Simulation summary

M'-type O4TaY (biaxially strained by -1.5% in the (100) plane) was studied in GGA-PBEsol, where its average volume per atom equals 11.9 Å³/atom. In the lab, unstrained O4TaY (P2/c) shows a volume of 12.21 Å³/atom (diffraction).
WReO6 (P4/mmm) (started as Pmm2) was studied in PET-OMat-S (machine-learned potential), where its average volume per atom equals 14.0 Å³/atom.
Within SevenNet-l3i5 (machine-learned potential), Ru4GeC3 (R3m) is found to have an average volume per atom of 13.3 Å³/atom.
ordered Sn0.25Ge0.75 (P-3m1) (biaxially strained by -0.8% in the (0001) plane) was studied in RPBE, where its average volume per atom equals 27.3 Å³/atom.
AlBrLiN (R3m) was studied in vdW-DF-cx, where its average volume per atom equals 18.4 Å³/atom.
ClRb (Pm-3m) was studied in GGA-PBEsol, where its average volume per atom equals 29.4 Å³/atom. As measured, ClRb (Fm-3m) has a volume of 35.60 Å³/atom (diffraction).
Within DFT-LDA, ordered W0.5Mo0.5 (Cmmm) is found to have an average volume per atom of 15.3 Å³/atom.
Within GGA-PBE, C3CrMoTa (P3m1) (biaxially strained by -1% in the (0001) plane) is found to have an average volume per atom of 10.0 Å³/atom.
Within PET-OMat-S (machine-learned potential), CdCu3SnSiO8 (R3m) (-1% biaxial strain in the (0001) plane) is found to have an average volume per atom of 11.6 Å³/atom.
Within GGA-PBEsol, ordered Ge0.5Si0.5O2 (Pmma) is found to have an average volume per atom of 19.2 Å³/atom.
Within PET-OMat-S (machine-learned potential), NbAg2 (I4/mmm) (at 9 GPa) is found to have an average volume per atom of 16.6 Å³/atom.
Na3As-type AsRb3 (P6_3/mmc) (biaxially strained by -2% in the (0001) plane) was studied in MACE-MPA-0 (machine-learned potential), where its average volume per atom equals 42.5 Å³/atom.
Within GGA-PBEsol, C3Ge5Si2 (Cm) (pressure: 4 GPa) is found to have an average volume per atom of 13.5 Å³/atom.
Li2MgHg (Fm-3m) was studied in MS2, where its average volume per atom equals 17.3 Å³/atom.
ordered Hf0.5Zr0.5WSi2 (Pm) was studied in PET-OMat-S (machine-learned potential), where its average volume per atom equals 15.8 Å³/atom.
CaLiZn2 (F-43m) was studied in MACE-MPA-0 (machine-learned potential), where its average volume per atom equals 18.9 Å³/atom.
ordered Cs0.5Rb0.5AgF3 (P4/mmm) (P4/mmm ordered phase, 67% dissimilar pairs) was studied in MACE-MPA-0 (machine-learned potential), where its average volume per atom equals 18.0 Å³/atom.
Within PET-MAD-S 1.6 (machine-learned potential), AlGaNP (R3m) is found to have an average volume per atom of 15.5 Å³/atom.
Ba2GaTe5Y (Cmc2_1) (uniaxial strain ∥ [001]: -3.6%) was studied in DFT-LDA, where its average volume per atom equals 33.1 Å³/atom. In experiments on unstrained Ba2GaTe5Y (Cmc21), the volume is 34.73 Å³/atom (153 K, diffraction).
BrNPd2 (P4_2) was studied in PET-MAD-S 1.6 (machine-learned potential), where its average volume per atom equals 20.2 Å³/atom.
Within DFT-LDA, GaInMgO4 (R3m) is found to have an average volume per atom of 11.5 Å³/atom.
Within DFT-LDA, rocksalt CTi is found to have an average volume per atom of 9.7 Å³/atom. Experiment gives CTi (Fm-3m) a volume of 10.13 Å³/atom (diffraction).
Within PET-MAD-S 1.6 (machine-learned potential), BIn3N4 (Cm) is found to have an average volume per atom of 13.0 Å³/atom.
Within r²SCAN, Ni4GeSi3 (R3) is found to have an average volume per atom of 11.5 Å³/atom.